First-principles data

At the rVV10 level, C2H9N11O8 (C2/c) (at 0.5 GPa) (remark: without LO-TO splitting) shows an ω_max(Γ) of 3487 1/cm. At the r2SCAN+D3(BJ) level, C12H4N4S3 (Pna21) (at 4.5 GPa) shows a lowest ω_opt(Γ) (< 0 if imaginary) of 31.20 1/cm. At the PBEsol level, ordered Nb0.75Ta0.25Co (P4/mmm) shows an enthalpy of formation of 0.0 eV atom⁻¹. According to mBEEF, SrGe2I6 (C2/m) has a me* of 0.53 m0. At the HISS level, C4H6N10 (P21/c) shows a theoretical minimum direct band gap of 2.709 eV. At the PBEsol+U level, anhydrous copper nitroprusside (FeCuC5N6O) shows a maximum spin magnetic moment on a single atom of 0.726 Bohr magnetons. At the r2SCAN level, Fe3Co3Pt2Ni2 (P4mm) (remark: doubtful: it includes the strain energy of another functional's geometry) shows an enthalpy of formation of -0.2 eV atom⁻¹. According to MACE-MPA-0 (machine-learned potential), NbSn2S6 (C2/m) (remark: doubtful: it includes the strain energy of another functional's geometry) has an enthalpy of formation of -0.5 eV atom⁻¹. According to rev-vdW-DF2, ordered Sn0.75Ge0.25SSe (P2/m) has a theoretical energy gap of 0.4 eV. At the SevenNet-0 (machine-learned potential) level, ordered Mg0.25Cd0.75S0.875Se0.125 (P3m1) (remark: without LO-TO splitting) shows an ω_max(Γ) of 324 1/cm. According to GW (G0W0 from r2SCAN), CsRhS2 (R-3m) has a theoretical minimum direct band gap of 2.027 eV. According to PBEsol, Ac2SeH4 (R-3m) has a hole effective mass mh* harmonically averaged over directions of 0.359 m0, an isotropic shear modulus μ (Hill approximation) of 38.77 GPa, a Hill Young's modulus EH of 97.53 GPa, a C11 of 137.7 GPa and a C12 of 43.45 GPa. According to PET-OMat-S (machine-learned potential), TlAgMnSnI6 (R3) has a volume per atom of 39 Å3/atom. At the PBEsol level, ZnPbHg6S8 (Pm) (on the lattice of ZnPbHg6Se8) shows a mean nearest-neighbor separation of 2.586 Å and a mean distance between the sulfur site and the 4 closest atoms of 2.669 Å. According to PBEsol+U, PbFCl-type zirconium oxysulfide has a volume per atom of 13 Å3/atom. Experimentally, ZrOS (P213) has a volume of 15.40 Å³/atom (diffraction). According to r2SCAN, NiWSe4 (P2/c) has a shortest Ni–neighbor distance in the first coordination shell of 2.404 Å and a longest center-to-vertex distance in the Ni coordination polyhedron of 2.451 Å. At the revTPSS level, TiSi3C4 (Amm2) (remark: doubtful) shows a me* of 0.44 m0. According to WC, PtAgCuAl (Pmmm) (-0.8% biaxial strain in the (001) plane) has an average DOS within approximately ±0.2 eV of the Fermi level of 0.361 states/eV per atom and a mean Fermi velocity ⟨vF⟩ of 7.291 10⁵ m/s. At the PBEsol level, CsRbPtH4 (I-4m2) shows an incompressibility of 14 GPa. At the HSE06 level, CuAu-I-type PtMn shows a maximum spin magnetic moment on a single atom of 4.188 Bohr magnetons. As measured, PtMn (P4/mmm) has an ordered moment of 4.3 μB (powder, for Mn, 295 K, neutron diffraction). At the HSE06 level, Ga5N3PAs (R3m) (remark: doubtful) shows an average DOS within approximately ±0.2 eV of the Fermi level of 0.045 states/eV per atom. According to r2SCAN, CaPdCuGa2 (I-4m2) (at 2.5 GPa) has a theoretical density of 6.488 g/cm^3 and a mean nearest-neighbor separation of 2.613 Å. According to SevenNet-l3i5 (machine-learned potential), Gd3Pt2AuIn3 (P-62m) (on the lattice of La3Pt2AuIn3) has an incompressibility of 58 GPa. At the PBEsol level, Pt5Al6 (Immm) (remark: doubtful: two programs disagree under PBEsol) shows a refractive index at 193 nm of 1.975.